| Crystal | Space group | System | Theory | Volume [Å³ per atom] | experimental value |
|---|---|---|---|---|---|
| Ti-W-Ru-Ni compound TiWRu3Ni3 | #25 | - | DFT-PBE | 13.2 | - |
| tin zirconium sulfide (SnZrS4) | #164 | - | PBE+D3(BJ) | 22.1 | - |
| Sn2SSe | R-3m | - | DFT-PBE | 26.3 | - |
| lead zirconium oxide (PbZrO3) | #221 | at 5 GPa | DFT-PBEsol | 13.7 | PbZrO3 (Pbam) at ambient pressure: volume = 14.27 Å³/atom (100 K, diffraction) |
| PbCdSTe | #123 | at 0.5 GPa | DFT-PBE | 28.3 | - |
| tantalum titanium silicide (TaTi3Si4) | #47 | -2.4% (100) biaxial strain | MACE-MPA-0 (machine-learned potential) | 14.6 | - |
| TiZrO4 | P-4m2 | - | DFT-r2SCAN | 10.6 | - |
| SnGeS4 | Cmmm | - | MACE-MPA-0 (machine-learned potential) | 22.2 | - |
| L12 Pt3Ni | - | - | MEAM (force field) | 14.1 | - |
| CsFeS2 | Immm | +3% biaxial strain in the (001) plane | DFT-PBE | 31.1 | unstrained CsFeS2 (Immm): volume = 28.79 Å³/atom (diffraction) |
| copper zinc oxide (Cu2ZnO4) | #141 | +1% (110) biaxial strain | CHGNet 0.3.0 (machine-learned potential) | 11.5 | - |
| lead zirconium titanium oxide (Pb2ZrTiO6) | #44 | - | LAK | 13.9 | - |
| epsilon-FeSi | P213 | - | DFT (LDA) | 10.5 | - |
| Ga2PN | #115 | - | r²SCAN+rVV10 | 15.3 | - |
| barium magnesium titanium oxide (BaMgTi2O6) | #160 | - | DFT-PBEsol | 12.3 | - |
| Au2ClBr | #156 | - | DFT (LDA) | 23.1 | - |